HISS run on AgAlGeO4 (I-4, no. 82) finished: theoretical smallest direct gap = 4.859 eV
r2SCAN run on half-Heusler VRuSb finished: theoretical smallest direct gap = 1.317 eV
HSE06 run on SiC (Imm2, no. 44), +0.75% biaxial strain in the (010) plane finished: theoretical smallest direct gap = 2.553 eV [observed: unstrained SiC (3C, F-43m): smallest direct gap 6.0 eV (298 K)]
HSE06 run on Sc2GaAl2N5 (R-3m, no. 166), on the lattice of Sc2InAl2N5 finished: theoretical smallest direct gap = 2.713 eV
HSE06+D3(BJ) run on Ga3Al3TeSe2S3 (P31m, no. 157), +2% biaxial strain in the (0001) plane finished: theoretical smallest direct gap = 1.934 eV, energy relative to the unstrained cell = 7.095 meV/atom, mean in-plane stress, positive in tension = 2.381 GPa
RS-DDH run on O1-NiO2 (P-3m1), +4.5% shear strain between [11-20] and [0001] finished: theoretical smallest direct gap = 2.498 eV
SCAN0 run on Ba3HfZr2O9 (P-3m1, no. 164), +2.25% shear strain between [0001] and [11-20] finished: theoretical smallest direct gap = 6.103 eV
DSH run on CuAlCl4 (I-4, no. 82) finished: theoretical smallest direct gap = 7.415 eV [observed: CuAlCl4 (P-42c): optical gap 4.39 eV (powder, diffuse reflectance)]
rVV10 run on Ge4MgSSe4 (R3m, no. 160) finished: theoretical smallest direct gap = 0.568 eV
mBEEF run on Na3SeH (Pm-3m, no. 221) finished: theoretical smallest direct gap = 4.046 eV
MN12-SX run on RuO4 (I-42m, no. 121), at 1.5 GPa finished: theoretical smallest direct gap = 4.069 eV
B1WC run on Li2AgAuTiS4 (I222) finished: theoretical smallest direct gap = 2.554 eV
DD-RSH-CAM run on SrCaS2 (R-3m), +3% biaxial strain in the (10-10) plane, other dimensions held finished: theoretical smallest direct gap = 4.842 eV
DD-r2SCANH run on Cu2GaBS4 (I-4) finished: theoretical smallest direct gap = 3.145 eV
PBEsol run on Pb2MgS3 (P-3m1, no. 164), on the lattice of Pb2CdS3 finished: theoretical smallest direct gap = 0.679 eV
r2SCANh run on Mg4ZnS4Te (Imm2, no. 44) finished: theoretical smallest direct gap = 2.790 eV
GW (G0W0@HSE06) run on Rb2LiScF6 (Fm-3m) finished: theoretical smallest direct gap = 11.86 eV
HSE06 run on MgCd2Zn2Se5 (I-4m2), on the lattice of MgHg2Zn2Se5 finished: theoretical smallest direct gap = 1.998 eV
PBEsol0 run on BaZrAs2O8 (P-3m1, no. 164) finished: theoretical smallest direct gap = 6.464 eV, shear modulus (Hill average) = 37.47 GPa, Young's modulus (Hill average) = 94.49 GPa, elastic constant C11 = 152.0 GPa, elastic constant C12 = 76.92 GPa, elastic constant C13 = 26.17 GPa
DD-r2SCANH run on hawleyite (CdS) finished: theoretical smallest direct gap = 2.434 eV [observed: band gap 2.4 eV (sphalerite)]
r2SCAN+D3(BJ)-ATM run on Rb2OsO2F4 (C2/m), +1.5% shear strain between [010] and [100] finished: theoretical smallest direct gap = 1.655 eV
HSE03 run on Cu2CaSnSe3S (Cm, no. 8) finished: theoretical smallest direct gap = 1.407 eV
HSE06 run on SrCuSeF (P4/nmm) finished: theoretical smallest direct gap = 2.510 eV [observed: SrCuSeF (P4/nmm): band gap 2.8 eV (film, UV-vis-NIR optical transmission)]
HSE06 run on Al6SbAs5 (Cm), on the lattice of Ga6SbAs5 finished: theoretical smallest direct gap = 0.775 eV